DFT (PBEsol) gives α-magnesium a cell volume per atom of 22.5 Å³/atom. Measurements on Mg (P63/mmc) find a volume of 23.79 Å³/atom (diffraction).

DFT (PBE) predicts that Cs2TlBiI6 (space group Fm-3m) has a cell volume per atom of 53.1 Å³/atom.

rev-vdW-DF2 gives L12 Ag$_{3}$In a cell volume per atom of 18.4 Å³/atom. In the lab, Ag3In (Pm-3m) shows a volume of 17.79 Å³/atom (diffraction).

CHGNet 0.3.0 (machine-learned potential) gives HfTiO$_{4}$ (hafnium titanate) (space group Pmmn, #59) (5 GPa) a cell volume per atom of 10.5 Å³/atom.

DFT (r2SCAN) gives indium gallium aluminum nitride (InGa$_{2}$Al$_{3}$N$_{6}$) (space group Cm, #8) (uniaxial strain ε = +0.5% along [001]) a cell volume per atom of 11.6 Å³/atom.

MACE-MPA-0 (machine-learned potential) predicts that Sn$_{2}$CGe (space group P-4m2, #115) has a cell volume per atom of 22.3 Å³/atom.

DFT (PBE) predicts that cobalt nickel silicide (Co$_{2}$NiSi$_{6}$) (space group P-3m1, #164) (uniaxial strain ε = -2.4% along [0001]) has a cell volume per atom of 12.9 Å³/atom.

DFT (PBEsol) predicts that calcium nickel phosphide (Ca$_{2}$Ni$_{6}$P$_{5}$) (space group I4/mmm, #139) (4 GPa) has a cell volume per atom of 12.9 Å³/atom.

DFT (PBEsol) gives β-silicon nitride a cell volume per atom of 10.6 Å³/atom. As measured, it has a volume of 10.42 Å³/atom (diffraction).

DFT (LDA) predicts that Cu (copper) (under biaxial strain of +0.8% in the (001) plane) has a cell volume per atom of 11.1 Å³/atom. Experimentally, unstrained Cu (Fm-3m) has a volume of 11.83 Å³/atom (diffraction).

PET-MAD-S 1.6 (machine-learned potential) predicts that Ta$_{8}$CN$_{7}$ (space group Pm, #6) (uniaxial strain ε = +3% along [100]) has a cell volume per atom of 13.1 Å³/atom.

DFT (PBEsol) gives Al3PAs2 (space group Imm2) a cell volume per atom of 22.0 Å³/atom.

PBE+D3(BJ) predicts that AlB$_{5}$N$_{6}$ (space group P-6m2, #187) has a cell volume per atom of 10.2 Å³/atom.

PET-MAD-S 1.6 (machine-learned potential) predicts that Sn4S4SeTe3 (space group R3m) has a cell volume per atom of 28.2 Å³/atom.

optB88-vdW gives PbZrO$_{3}$ (lead zirconate) (space group Pm-3m, #221) (20 GPa) a cell volume per atom of 13.3 Å³/atom. Measurements on PbZrO3 (Pbam) at ambient pressure find a volume of 14.27 Å³/atom (100 K, diffraction).

MACE-MPA-0 (machine-learned potential) predicts that BaSrTi$_{2}$O$_{6}$ (BST50) (space group P4/mmm, #123) (uniaxial strain ε = +2% along [110]) has a cell volume per atom of 12.8 Å³/atom.

SevenNet-l3i5 (machine-learned potential) gives intermetallic SrScIr$_{4}$ (space group F-43m, #216) (under biaxial strain of +3% in the (001) plane) a cell volume per atom of 18.4 Å³/atom.

DFT (PBE) gives Ga$_{2}$Al$_{2}$SiO$_{8}$ (space group C2/m, #12) (under biaxial strain of +0.8% in the (001) plane) a cell volume per atom of 10.3 Å³/atom.

optB86b-vdW gives Hf$_{3}$S$_{4}$Se$_{2}$ (space group P-3m1, #164) (33% unlike-species pairs, P-3m1 ordering) a cell volume per atom of 23.0 Å³/atom.

DFT (PBE) gives GeMgSeTe (space group P4/mmm, #123) a cell volume per atom of 24.5 Å³/atom.

CHGNet 0.3.0 (machine-learned potential) predicts that CrO (chromium(II) oxide) (space group P4$_{2}$/mmc, #131) (under biaxial strain of -0.8% in the (001) plane) has a cell volume per atom of 12.6 Å³/atom.

SevenNet-l3i5 (machine-learned potential) predicts that calcium zirconium oxide (Ca$_{4}$ZrO$_{6}$) (space group R-3c, #167) has a cell volume per atom of 14.2 Å³/atom.

DFT (r2SCAN) predicts that Zn$_{4}$TeSe$_{3}$ (space group P-43m, #215) has a cell volume per atom of 24.1 Å³/atom.

DFT (PBEsol) gives Ti2N2O (space group Cmc21) (-0.75% biaxial strain in the (010) plane) a cell volume per atom of 16.2 Å³/atom.